Computed values

Calculations on SrRhPt (Imma) with r2SCAN yield a volume of 19.3 Å³ per atom.
Calculations on Sr$_4$HgSn$_2$ (R-3m) with r2SCAN yield a volume of 37.0 Å³ per atom.
With r2SCAN, we obtain for VMo$_2$Cr$_6$ (C2/m) a volume of 13.6 Å³ per atom.
With r2SCAN, we obtain for Pd$_4$AuS (C2/c) a volume of 16.0 Å³ per atom.
Calculations on Np(IO$_3$)$_4$ (P4$_2$/n) with r2SCAN+rVV10 yield a volume of 14.9 Å³ per atom. In the lab, it shows a volume of 15.23 Å³/atom (193 K, diffraction).
With r2SCAN+rVV10, we obtain for Ta3SCl7 (Cm) a volume of 21.9 Å³ per atom.
With r2SCAN+rVV10, we obtain for Ba9La2S12 (C2/m) a volume of 32.4 Å³ per atom.
Calculations on Ac$_6$ZnSi$_2$S$_{14}$ (P3) with r2SCAN+rVV10 yield a volume of 25.3 Å³ per atom.